Simulation summary

Crystal  Space group  Functional  Mean atomic volume [Å^3/atom]  experiment
Ag2ZnSiO4  I-4  DFT-PBEsol  13  Ag2ZnSiO4 (Pc): volume 12.98 Å³/atom (diffraction)
Ta6W5Co  Immm  DFT-r2SCAN  16  -
Ce2CoNiN  P4/mmm  DFT-PBEsol  17  -
MoGe2  P6222  PET-OMat-S (machine-learned potential)  15  MoGe2 (Pnma): volume 15.65 Å³/atom (diffraction)